Simulation summary

[HSE] rhombohedral Sn₂Ge₃SeTe₄(112̄0) surface (space group #160), 4.3 Å slab: VBM depth below vacuum = 5.14 eV
[r²SCAN+rVV10] KN2O2SF5 (space group P21/m), P substituting for S, 1 in 4: total spin moment per cell = 1 μ_B, largest atomic spin magnetic moment = 0.362 μ_B
[GGA-PBEsol] BaSnZnSb2 (space group Cc), neutral Sn-on-Zn antisite, 30-atom cell, from the pure elements: defect formation enthalpy ΔHf = 0.64 eV
[r²SCAN] hexagonal SrRh₆Ge₃Si (space group #187), Sb replacing Si, 1 out of 6: density of electronic states g(E) within roughly 0.4 eV on either side of the Fermi level = 0.386 states/eV per atom
[mBEEF] rhombohedral Sr₃CaMgIn₃ (space group #160): density of electronic states g(E) within roughly 0.4 eV on either side of the Fermi level = 0.570 states/eV per atom
[r²SCAN] cubic Mn₂CoGa (space group #216), Pd replacing Co, 1 out of 8: density of electronic states g(E) within roughly 0.4 eV on either side of the Fermi level = 0.363 states/eV per atom, spin polarisation near the Fermi level = 9.82 %, total spin moment per cell = 65 μ_B, largest atomic spin magnetic moment = 3.762 μ_B
[r²SCAN] monoclinic LaSn (space group #11): θD from elastic constants = 232.0 K
[HSE] orthorhombic YSc₂AlN₄ (space group #65), neutral Al vacancy defect, simulation box of 32 atoms (remark: doubtful: the run may have ended in a false, metastable or unconverged electronic or spin state): calculated widest DOS gap near the Fermi level EF = 0.869 eV, calculated electronic gap between occupied and empty levels = 0.000 eV
[r²SCAN] monoclinic In₄Al₂N₃P₃ (space group #8), neutral In vacancy defect (next to 1 N and 3 P), simulation box of 36 atoms: density of electronic states g(E) within roughly 0.4 eV on either side of the Fermi level = 0.098 states/eV per atom
[GGA-PBEsol] monoclinic SrCaMg₄O₆ (space group #5): hole conductivity effective mass (directional harmonic mean) = 0.859 m_e, enthalpy of mixing ΔH_mix from the C2/m end members SrCa₅O₆ and SrMg₅O₆ = 37.87 meV per atom
[r²SCAN] Li4PtO4 (space group I4/m): length of lattice vector a = 6.827 angstrom, c-axis lattice parameter = 3.802 angstrom, crystal density = 5.375 g cm⁻³, mean nearest-neighbour (NN) spacing = 1.938 angstrom, mean Li–neighbor distance (4 nearest neighbors) = 1.972 angstrom
[HSE] cubic Sc₆Al₂CO (space group #225), neutral native Al interstitial, simulation box of 30 atoms: density of electronic states g(E) within roughly 0.4 eV on either side of the Fermi level = 0.402 states/eV per atom
[r²SCAN+rVV10] tetragonal AuAg₂Sn (space group #119): volume = 18.5 Å3/atom
[PET-OMat-S (machine-learned potential)] NaAcPb2S4 (space group I4/mmm), (100) surface, 5.9 Å film: surface energy σ = 0.21 J/m2
[DD-RSH-CAM] monoclinic Ga₂Te₅ (space group #12): calculated bandgap = 0.83 eV [observed: Ga2Te5 (I4/m): smallest direct gap = 1.36 eV (film, optical absorption corrected for scattering)]
[HSEsol] Y₅RuCu₄, (110)-oriented film, film thickness ~7 Å: density of electronic states g(E) within roughly 0.2 eV on either side of the Fermi level = 0.609 states/eV per atom
[HSE] Mg2ZnO3, (001) film, about 13 Å thick ({100} on the underlying cubic axes), with Cd for the outermost Zn: calculated bandgap = 1.59 eV
[HSEsol] cubic Fe₂Al₃Si (space group #227), Sn replacing Fe, 1 out of 8: density of electronic states g(E) within roughly 0.4 eV on either side of the Fermi level = 0.271 states/eV per atom
[HSE] tetragonal Cs₂NiCl₅ (space group #107): calculated bandgap = 1.83 eV
[r²SCAN] rhombohedral Rb₅AgSb₂ (space group #166): length of lattice vector a = 6.231 angstrom, c-axis lattice parameter = 29.78 angstrom
[r²SCAN] monoclinic K₂YScTe₄ (space group #10), Br replacing Te (next to 3 K, 1 Sc and 2 Y), 1 out of 16: length of lattice vector a = 7.612 angstrom, lattice constant b = 4.375 angstrom, c-axis lattice parameter = 8.524 angstrom, mean dopant–neighbour distance over the 6 closest atoms = 3.304 angstrom, relative change in mean atomic volume = -0.969 %
[BEEF-vdW] monoclinic Li₂In₂STe₃ (space group #5), Si replacing In, 1 out of 8: calculated widest DOS gap near the Fermi level EF = 1.269 eV, calculated electronic gap between occupied and empty levels = 0.000 eV
[GGA-PBEsol] tetragonal Mo₅CuAl₂ (space group #115), neutral Cu antisite on the Al site, 32-atom cell, chemical potentials of the pure elements: defect formation enthalpy ΔHf = 1.16 eV
[HISS] monoclinic Hf₅C₄N (space group #12): calculated bandgap = 0.00 eV